formula & symmetry & case & functional & remark & computed band gap [eV] & expt. \\
\hline
RbCsAsBr$_{5}$ & Imm2, orthorhombic & - & DFT-PBEsol & - & 2.48 & - \\
Zr3WIn2C2 & P3m1 & - & DFT-PBEsol & - & 0.00 & - \\
AuLiS & Cmme, orthorhombic & - & LDA+SOC & - & 1.10 & - \\
ordered Mg$_{0.5}$Cd$_{0.5}$S & R3m, rhombohedral & at 3 GPa & DFT (LDA) & - & 2.10 & - \\
ordered PbSe$_{0.6}$Te$_{0.4}$ & C2/m, monoclinic & - & DFT-HSE06 & - & 0.94 & - \\
HfZrGe$_{2}$Sb$_{2}$ & P4mm, tetragonal & - & optB86b-vdW & - & 0.00 & - \\
ordered Cd$_{0.25}$Zn$_{0.75}$Se & R3m, rhombohedral & - & GW (G₀W₀@r2SCAN) & - & 2.00 & Cd0.25Zn0.75Se (alloy, F-43m): band gap 2.46 eV (film, 15 K, photoluminescence) \\
ordered Sn$_{0.25}$Ge$_{0.75}$O$_{2}$ & P2/m, monoclinic & - & DFT-r2SCAN & - & 2.09 & - \\
CrBaF$_{6}$ & R$\bar{3}$m, rhombohedral & -1% biaxial strain in the (0001) plane & DFT (LDA) & - & 0.00 & - \\
rhombohedral tetraaluminium tricarbide & R$\bar{3}$m, rhombohedral & -4.5% uniaxial strain along [1-100] & SCAN & - & 0.97 & unstrained Al4C3 (R-3m): band gap 3.0 eV (approximate value) \\
kesterite Cu2ZnSnSe4 & I-4 & - & r2SCAN+D3(BJ)-ATM & doubtful: the gap is so narrow that the bands may be crossed or inverted & 0.11 & band gap 1.0 eV (tetragonal) \\
ZnPbS$_{2}$ & Pmn2$_{1}$, orthorhombic & at 1 GPa & DFT-HSE06 & - & 1.12 & - \\
BiCa$_{4}$Te$_{2}$Br & I4/mmm, tetragonal & - & HSEsol & - & 1.67 & - \\
Ca2SnSe3 & P-3m1 & - & DD-r2SCANH & - & 2.13 & - \\
CuZnYSi$_{2}$ & I$\bar{4}$m2, tetragonal & - & DFT-HSE06 & - & 0.00 & - \\
Sr3Al2S6 & I4/mmm & - & DFT-HSE06 & - & 0.66 & - \\
Nb$_{2}$S$_{5}$ & C2/c, monoclinic & - & DFT-HSE06 & - & 0.00 & - \\
Ba2LaBiO6 & C2/m & - & HSE12 & - & 4.20 & optical gap 1.77 eV (monoclinic double perovskite, powder, diffuse reflectance) \\
Al$_{7}$N$_{3}$Sb$_{4}$ & R3, rhombohedral & on the lattice of Ga7N3Sb4 & GW (G₀W₀@HSE06) & - & 1.48 & - \\
HgCaSrF$_{6}$ & Imm2, orthorhombic & - & DFT-HSE06 & - & 5.06 & - \\
SnInMg$_{2}$Sr & I4mm, tetragonal & +5.4% shear strain between [110] and [001] & HISS+SOC & - & 0.00 & - \\
NbHfAsP & P$\bar{6}$m2, hexagonal & on the lattice of HfZrAsP & DFT (LDA) & - & 0.00 & - \\
Cu2Al7 & P-31m & - & HISS & - & 0.00 & - \\
Rb4TlF5 & I4 & - & DFT-HSE06 & - & 5.76 & - \\
Sn$_{2}$ZrS$_{4}$Se$_{2}$ & P3m1, trigonal & -3% uniaxial strain along [11-20] & DD-RSH-CAM & - & 1.16 & - \\
Rh$_{2}$InSi & P4/mmm, tetragonal & on the lattice of MgRh2Si & DFT-PBEsol & - & 0.00 & - \\
GaAgPtPd & I4/mmm, tetragonal & +2% biaxial strain in the (001) plane, other dimensions held & DFT-HSE06 & - & 0.00 & - \\
In3AlN4 & R-3m & - & DFT (LDA) & - & 0.83 & - \\
Al$_{4}$GaN$_{2}$As$_{3}$ & I$\bar{4}$m2, tetragonal & - & SG4 & - & 0.00 & - \\
LaPdAu2 & R3m & - & r2SCAN+D3(BJ)-ATM & - & 0.00 & - \\
In₂GaAlN₄ & P3m1 & - & PBEsol0 & - & 2.17 & - \\
Mg2GaSn & I4/mmm & - & DFT-PBEsol & - & 0.00 & - \\